[optB88-vdW] Nb3S4 [P-3m1], Mo substituting for Nb (site 1 of 2), 1 in 12 (remark: doubtful: it includes the strain energy of another functional's geometry): substitution energy E_sub = 1.3 eV
[MACE-MPA-0 (machine-learned potential)] Mg3Au2InGe3 [Cm]: ΘD (elastic) = 154.8 K
[HSE06] BaAuZn2Si [I4mm] (remark: doubtful: it includes the strain energy of another functional's geometry): formation energy = -0.4 eV per atom
[PBEsol] RhPt5Zn6 [P2/m]: electronic density of states near the Fermi level (within about 0.4 eV) = 0.282 states/eV per atom
[PET-OMat-S (machine-learned potential)] Bi3InSe6 [P21/m]: formation energy = -0.3 eV per atom
[HSE06] Nb2V2C3 [R3m]: electronic density of states near the Fermi level (within about 0.4 eV) = 0.380 states/eV per atom
[PET-OMAD-S (machine-learned potential)] LiSrBi [P4/nmm]: V/N = 28 A^3/atom
[PET-MAD-S 1.6 (machine-learned potential)] LaY3Ni4O10 [Pm]: Voigt–Reuss–Hill shear modulus = 62.31 GPa, polycrystalline Young's modulus (Hill) = 164.7 GPa, maximum phonon frequency at Γ (simulation cell) = 626.6 cm^-1, mixing enthalpy with respect to P42/m La2Ni2O5 and P42/m Y2Ni2O5 = 10.03 meV/atom, Poisson's ratio from the Hill-averaged bulk and shear moduli = 0.322, polycrystalline P-wave velocity = 6.171 km s⁻¹
[BEEF-vdW] ZrPd2Al5 [I4/mmm], (100) surface, 4.1 Å film: calculated E_gap = 0.0 eV
[PBEsol] Ba3GaO5 [I4/mcm], neutral Ga vacancy, 36-atom cell, from the pure elements: formation enthalpy = 5.4 eV
[PBEsol] Ba2BiSbO6 [C2/m]: V/N = 16 A^3/atom [lab value: volume = 15.54 Å³/atom (diffraction)]
[LDA] stannite-type Cu2HgSnTe4, Mn-for-Hg substitution, 1 in 4 (remark: doubtful: it includes the strain energy of another functional's geometry): substitution energy E_sub = 0.6 eV
[r²SCAN] Mo2STe3 [P-6m2], Nb substituting for Mo (site 1 of 3), 1 in 12 (remark: doubtful: it includes the strain energy of another functional's geometry): substitution energy E_sub = -1.6 eV
[PBEsol] Ca2Cu2Ga, thin film exposing the (100) face, about 8 Å thick: electronic density of states near the Fermi level (within about 0.2 eV) = 0.494 states/eV per atom
[PBEsol] ScAl3Ge2Se2 [I4/mmm]: calculated E_gap = 0.0 eV
[GW (G₀W₀@r²SCAN)] PbS2 (lead disulfide) [Pnnm], (1 0 0) slab, 10.8 Å film: calculated smallest direct gap = 1.606 eV
[LDA] TiV5(1 0 0) slab [Cmmm], 6.4 Å film (remark: doubtful: it includes the strain energy of another functional's geometry): surface energy γ = 2.7 J/m2
[r²SCANh] Li3H3N2 [Pm], neutral N-site vacancy (4-fold site), 32-atom cell (remark: doubtful: a missing or small moment may come from starting with too little spin, or none): calculated largest energy gap near the Fermi level = 2.465 eV, calculated HOMO-LUMO gap = 0.000 eV, net magnetic moment of the simulation cell (spin only) = 0.000 Bohr magnetons, largest single-site spin moment (m_max) = 0.000 Bohr magnetons
[HISS] Sc2AlSi2 [C2/m], Sb-for-Si substitution, 1 in 12: electronic density of states near the Fermi level (within about 0.4 eV) = 0.330 states/eV per atom
[PBEsol] Cs2KLi3Se3O12 [Imm2] (remark: doubtful): hole effective mass (harmonic mean over directions) = 2.471 m_e
[GW (G₀W₀@PBE)] Li8S3O [Pm-3m]: calculated E_gap = 4.8 eV
[AM05] PtIn5 [Fmmm], Zn substituting for In (site 2 of 3), 1 in 20 (remark: doubtful: it includes the strain energy of another functional's geometry): substitution energy E_sub = 0.2 eV
[r²SCAN] La2NiAu2(0 1 0) slab [C2/m], 6.0 Å film: surface energy γ = 1.1 J/m2
[PET-OMAD-S (machine-learned potential)] ordered Sr0.5Ca0.5Ir2In2 [Cmmm]: V/N = 22 A^3/atom